{"compound": "Ta3Nb4N7", "space_group": "I4/mmm", "system": "ε_biax = -2% in the (001) plane", "method": "optB88-vdW", "mean density of states in a window of roughly ±0.4 eV centred on EF [states/eV per atom]": 0.445}
{"compound": "Ba3WS6", "space_group": "Fm-3m", "method": "r2SCAN", "theoretical min. direct gap [eV]": 0.373}
{"compound": "InGa3As4", "space_group": "R3m", "method": "PBE", "ρ_calc [g/cm^3]": 5.131, "mean distance to the closest neighbouring atom [Å]": 2.508, "lattice parameter a [Å]": 4.145, "cell parameter along the c axis [Å]": 40.70, "average distance from the As site to its 4 nearest neighbors [Å]": 2.541}
{"compound": "AlBN2", "space_group": "P3m1", "system": "ε_biax = -2.4% in the (0001) plane", "method": "PBE", "energy relative to the unstrained structure [meV per atom]": 17.22, "average in-plane normal stress (+ tensile, − compressive) [GPa]": -14.27}
{"compound": "Pt2Ni2GeSi3", "space_group": "Pm", "system": "+1.5% uniaxial strain along [100]", "method": "PBE", "mean density of states in a window of roughly ±0.2 eV centred on EF [states/eV per atom]": 0.262, "energy relative to the unstrained structure [meV per atom]": 1.736, "uniaxial stress σ (positive in tension) [GPa]": 2.648}
{"compound": "thallium gallium sulfide (TlGaS2)", "system": "2D form", "method": "PBEsol", "remark": "without LO-TO splitting", "highest optical phonon frequency at Γ [cm^-1]": 321}
{"compound": "ZnSnO2", "space_group": "P4/nmm", "system": "at 16 gigapascals", "method": "rev-vdW-DF2", "cell volume per atom [Å3/atom]": 13.0}
{"compound": "ordered PtPdGe0.5Si1.5", "space_group": "Pm", "system": "uniaxial strain ε = -1.5% along [010]", "method": "PBEsol", "cell volume per atom [Å3/atom]": 15.0}
{"compound": "Cd2ZnTe3", "space_group": "P3m1", "method": "MACE-MPA-0 (machine-learned potential)", "cell volume per atom [Å3/atom]": 34.4}
{"compound": "Ni3Cu3Al2", "space_group": "P-4m2", "system": "ε_biax = -0.5% in the (110) plane", "method": "PET-OMat-S (machine-learned potential)", "cell volume per atom [Å3/atom]": 11.7}
{"compound": "MoSSe", "space_group": "P-6m2", "system": "uniaxial strain ε = -1.5% along [11-20]", "method": "GFN1-xTB (tight binding)", "energy relative to the unstrained structure [meV per atom]": 1.765, "uniaxial stress σ (positive in tension) [GPa]": -2.017}
{"compound": "scandium niobate (ScNbO4)", "space_group": "P-4m2", "system": "at 16 gigapascals", "method": "PBE", "lowest zone-center optical phonon frequency (negative if imaginary) [cm^-1]": -120.9}
{"compound": "Mo3ReS4Te4", "space_group": "Pm", "system": "at 0.5 gigapascals", "method": "r2SCAN+D3(BJ)", "lattice parameter a [Å]": 5.943, "lattice constant b [Å]": 3.282, "cell parameter along the c axis [Å]": 12.98, "ρ_calc [g/cm^3]": 7.309, "mean distance to the closest neighbouring atom [Å]": 2.517, "minimum first-shell coordination distance d_min of S [Å]": 2.391}
{"compound": "KCdSb", "space_group": "P4/nmm", "system": "+2% biaxial strain in the (001) plane", "method": "PBEsol", "strain component in the direction normal to (001) [%]": -1.555}
{"compound": "In3ScO6", "space_group": "R3", "method": "SevenNet-0 (machine-learned potential)", "bulk modulus B0 [GPa]": 156}
{"compound": "ordered W0.5Mo0.5S2", "system": "2D form, in-plane εxx = εyy = +0.5%", "method": "GFN1-xTB (tight binding)", "theoretical min. direct gap [eV]": 1.654}
{"compound": "SrCa2F6", "space_group": "I4/mmm", "method": "LDA", "cell volume per atom [Å3/atom]": 13.4}
{"compound": "CaZn2P2", "space_group": "P-3m1", "system": "ε_biax = +1% in the (0001) plane", "method": "LDA", "harmonic mean of the directional hole effective masses [m₀]": 0.224, "energy relative to the unstrained structure [meV per atom]": 2.078, "average in-plane normal stress (+ tensile, − compressive) [GPa]": 1.840}
{"compound": "Co3NiSi8", "space_group": "Cmmm", "system": "-4.5% biaxial strain in (001), no Poisson relaxation", "method": "PBEsol", "mean density of states in a window of roughly ±0.4 eV centred on EF [states/eV per atom]": 0.243, "average in-plane normal stress (+ tensile, − compressive) [GPa]": -25.25}
{"compound": "WAu", "space_group": "Pm-3m", "method": "WC", "mean density of states in a window of roughly ±0.2 eV centred on EF [states/eV per atom]": 1.268, "average electron speed at the Fermi level [10⁵ m/s]": 3.750}
{"compound": "Gd2Co5Si8", "space_group": "P-3m1", "method": "PBE+U", "cell volume per atom [Å3/atom]": 14.2}
{"compound": "BVS4", "space_group": "Cmmm", "system": "at 15 gigapascals", "method": "PBEsol", "mean density of states in a window of roughly ±0.2 eV centred on EF [states/eV per atom]": 0.461, "maximum local spin moment [μ_B]": 0.092, "spin polarization near EF [%]": 10.21}
{"compound": "BaPbHf2O6", "space_group": "P4/mmm", "method": "PBEsol", "lattice parameter a [Å]": 4.132, "cell parameter along the c axis [Å]": 8.259, "ρ_calc [g/cm^3]": 9.392, "mean distance to the closest neighbouring atom [Å]": 2.231}
{"compound": "PtCoNi6", "space_group": "P4/mmm", "method": "PET-OMat-S (machine-learned potential)", "lowest zone-center optical phonon frequency (negative if imaginary) [cm^-1]": 114.9}
{"compound": "In2Ga3P5", "space_group": "R3m", "method": "PET-OMat-S (machine-learned potential)", "E_f [eV per atom]": -0.31}
{"compound": "titanium orthosilicate (TiSiO4)", "space_group": "P2/c", "method": "MS2", "remark": "doubtful", "harmonic mean of the directional hole effective masses [m₀]": 1.660}
{"compound": "germanium (Ge)", "method": "LDA", "cell volume per atom [Å3/atom]": 22.3, "experiment": "volume 22.63 Å³/atom (298 K, diffraction)"}
{"compound": "perovskite SrVO3", "system": "ferromagnetic", "method": "r2SCAN", "remark": "doubtful", "magnetic moment per atom [μB/atom]": 0.20}
{"compound": "indium(III) nitride (InN)", "method": "HSE06", "theoretical energy band gap [eV]": 0.73, "experiment": "band gap 0.7 eV (approximate)"}
{"compound": "CrCl3", "system": "sheet", "method": "SevenNet-0 (machine-learned potential)", "E_f [eV per atom]": -1.25}
{"compound": "Sn7ZnO8", "space_group": "Cm", "method": "rev-vdW-DF2", "harmonic mean of the directional hole effective masses [m₀]": 2.426}
{"compound": "ordered Ta0.25Nb0.75C", "space_group": "Imm2", "method": "MACE-MPA-0 (machine-learned potential)", "cell volume per atom [Å3/atom]": 11.8}